With r2SCAN, we obtain for IrLiSe₂ (space group R3̄m) ((112̄0) in-plane biaxial strain of -1.5%) an energy relative to the unstrained cell of 3.158 meV/atom and a mean in-plane stress, positive in tension of -1.849 GPa.
With DD-RSH-CAM, we obtain for HfSeS₄ (space group P1̄) a calculated band gap of 1.50 eV.
Calculations on GaNiNb₆ (space group Pm3̄) with SOGGA yield a density of states within about 0.2 eV of the Fermi level of 1.406 states/eV per atom.
Calculations on Hf2Ti2In (space group Immm) with optB88-vdW yield a density of states within about 0.4 eV of the Fermi level of 1.173 states/eV per atom.
With r2SCAN, we obtain for Cu₂B₂S₃Se (space group C2) ((001) in-plane biaxial strain of -2%) a lattice constant a of 10.23 Å, a lattice constant b of 4.913 Å, a lattice constant c of 5.183 Å, a density of 4.681 g/cm³, a mean distance to the nearest neighbour of 2.024 Å and a shortest distance from Cu to its first shell of neighbours of 2.244 Å.
Calculations on ZnHgCd₂S₄ (space group P4̄m2) with r2SCAN yield a volume of 24.0 Å³ per atom.
With HSE06, we obtain for Ir₂HfSc₂ (space group P3̄m1) a formation energy of -1.00 eV per atom.
With DD-r2SCANH+SOC, we obtain for V₅NbHf₂S₁₂ (space group P1) ((001) in-plane biaxial strain of +3.6%) a calculated smallest direct gap of 1.222 eV.
With PET-MAD-S 1.6 (machine-learned potential), we obtain for CdHgS2 (space group C2) a volume of 22.8 Å³ per atom.
Calculations on Al₂HgSe₄ (space group P4̄2m) with HSE06 yield a calculated smallest direct gap of 1.988 eV.
Calculations on rock-salt CaO (space group Fm-3m) with r2SCAN yield a mean lattice thermal conductivity at 300 K of 30.73 W/(m K) and a mean lattice thermal conductivity at 300 K with a single isotope of each element of 32.25 W/(m K). Experimentally, it has a thermal conductivity of 14 W/(m K) (ceramic, pore-free).
Calculations on C54-titanium disilicide (uniaxial strain ε = +1.2% along [001]) with PBEsol yield a volume of 13.9 Å³ per atom. Experiment gives unstrained TiSi2 (Fddd) a volume of 14.14 Å³/atom (diffraction).
Calculations on magnesium orthogermanate (Mg₂GeO₄) (space group Cmc2₁) (at 5 GPa) with r2SCAN+D3(BJ) (remark: without LO-TO splitting) yield a highest zone-center phonon frequency of 790 cm⁻¹. Experimentally, Mg2GeO4 (Fd-3m) at ambient pressure has a highest zone-centre phonon of 777 cm⁻¹ (powder, Raman).
Calculations on AlLa₂Te (space group Cmcm) with LDA yield a density of states within about 0.2 eV of the Fermi level of 0.873 states/eV per atom.
Calculations on Ir₂CaSiGe (space group I4mm) with PET-OMat-S (machine-learned potential) yield a volume of 17.6 Å³ per atom.
Calculations on rubidium azide (RbN₃) (space group R3̄m) with PET-OMAD-S (machine-learned potential) yield a shear modulus (Hill average) of 4.34 GPa, a Young's modulus (Hill average) of 11.92 GPa, an elastic constant C11 of 22.17 GPa, an elastic constant C12 of 7.29 GPa, an elastic constant C13 of 13.90 GPa and an elastic constant C33 of 36.89 GPa.
Calculations on CaBi2SnO6 (space group R3) (+0.5% uniaxial strain along [11-20]) with HSE12 yield a calculated band gap of 4.73 eV.
With MACE-MPA-0 (machine-learned potential), we obtain for LaHf2CoIr (space group Cmcm) a shear modulus (Hill average) of 26.54 GPa, a Young's modulus (Hill average) of 72.76 GPa, a Poisson's ratio (Hill average) of 0.370, a longitudinal speed of sound in a polycrystal of 3.361 km/s, a transverse speed of sound in a polycrystal of 1.524 km/s and an elastic Debye temperature of 183.4 K.
With PBEsol, we obtain for Ni₃CuPdSc (space group R3m) a bulk modulus of 179 GPa.
Calculations on KS (space group P63/mmc) with r2SCAN yield a calculated band gap of 1.92 eV.
Calculations on PbAg₂BeO₄ (space group I4̄) with optB88-vdW yield a calculated band gap of 0.00 eV.
Calculations on In₂RuFeSc₂ (space group Amm2) with r2SCAN (remark: doubtful: a missing or small moment may come from starting with too little spin, or none) yield an energy of mixing from ScRuIn and ScFeIn in the I4mm structure of 80.90 meV/atom.
Calculations on Ca₃BaO₄ (space group Pm3̄m) with r2SCAN+D3(BJ)-ATM yield a highest zone-centre vibration of the computed cell of 416.0 cm⁻¹.
With PBEsol, we obtain for SnCa₈GeP₂ (space group I4/mmm) (at 3 GPa) (remark: without LO-TO splitting) a highest zone-center phonon frequency of 245 cm⁻¹.